DFT results

## CaLaBi<sub>6</sub> [P4/mmm], In<sub>Bi</sub> defect (next to 8 Bi and 4 Ca), 1/24 substitution
r2SCAN+SOC results
D(E) averaged from about 0.4 eV below to about 0.4 eV above E<sub>F</sub>: 0.579 states/eV per atom

## PdNiZn<sub>5</sub> [P4/mmm]
TASK results
D(E) averaged from about 0.4 eV below to about 0.4 eV above E<sub>F</sub>: 0.307 states/eV per atom

## Sr2CuO2Cl2 [I4/mmm], neutral Sr vacancy, 35-atom cell
hybrid DFT (HSE06) results
D(E) averaged from about 0.4 eV below to about 0.4 eV above E<sub>F</sub>: 0.123 states/eV per atom

## K<sub>2</sub>ZrTaO<sub>6</sub> [Fm-3m], Sn<sub>Zr</sub> defect, 1/4 substitution
hybrid DFT (HSE06) results
D(E) averaged from about 0.4 eV below to about 0.4 eV above E<sub>F</sub>: 0.397 states/eV per atom

## SrInB<sub>2</sub>O<sub>6</sub> [R-3], Ge<sub>B</sub> defect, 1/8 substitution
hybrid DFT (HSE06) results
D(E) averaged from about 0.4 eV below to about 0.4 eV above E<sub>F</sub>: 0.308 states/eV per atom

## Ru<sub>3</sub>CuAl<sub>8</sub> [Immm], (0 1 0) slab, film thickness 8.3 Å
r2SCAN+SOC results
remark: doubtful: it includes the strain energy of another functional's geometry
surface energy: 1.71 J m⁻²

## Cu<sub>3</sub>AgHg<sub>2</sub>Si<sub>2</sub>Se<sub>4</sub>Te<sub>4</sub> [C2]
MACE-MPA-0+D3(BJ) (machine-learned potential) results
volume: 25.9 A^3/atom

## Sc<sub>3</sub>Zn<sub>4</sub>Al<sub>2</sub> [C2/m], (0 0 1) slab, film thickness 14.5 Å
hybrid DFT (HSE06) results
remark: doubtful: it includes the strain energy of another functional's geometry
surface energy: 1.24 J m⁻²

## MoSi [P4/nmm], B<sub>i</sub><sup>×</sup> defect, 32-site supercell
DFT (LDA) results
D(E) averaged from about 0.4 eV below to about 0.4 eV above E<sub>F</sub>: 0.379 states/eV per atom

## HoPdBi [F-43m]
DFT-PBEsol results
unit-cell parameter a: 6.650 angstrom
D<sub>calc</sub>: 10.85 g/cc
average nearest-neighbor distance ⟨d<sub>NN</sub>⟩: 2.880 angstrom
minimum nearest-neighbour distance: 2.880 angstrom
observed: a = 6.61 Å (half-Heusler, MgAgAs-type, powder, X-ray diffraction)

## KNaTl<sub>2</sub>O<sub>2</sub> [Cm], (0 1 0) slab, film thickness 7.1 Å
DFT (r2SCAN) results
ionization potential (IP): 3.96 eV

## CoAgCu<sub>5</sub> [P1], Fe<sub>Cu</sub> defect (next to 1 Ag, 1 Co and 10 Cu), 1/20 substitution
WC results
remark: doubtful: it includes the strain energy of another functional's geometry
ΔE<sub>sub</sub>: 0.71 eV